How well do first-principles methods describe Pb2SmAl3O8 (Pn-3m)?

Volume. Measurements give 15.22 Å³/atom (diffraction). Calculations give 15.34 Å³/atom with DFT (r2SCAN).